Simulation summary

antifluorite Na2S (space group Fm-3m); LDA; atomic volume 22.0 Å³ per atom; vs measured: volume 23.39 Å³/atom (diffraction)
Cu3NbS2Se2 (space group Cmm2); MACE-MPA-0+D3(BJ) (machine-learned potential); atomic volume 20.9 Å³ per atom
OPb2Te (space group P-4m2); rVV10; atomic volume 27.6 Å³ per atom
cubic NV; PBE; atomic volume 8.7 Å³ per atom; vs measured: volume 8.77 Å³/atom (diffraction)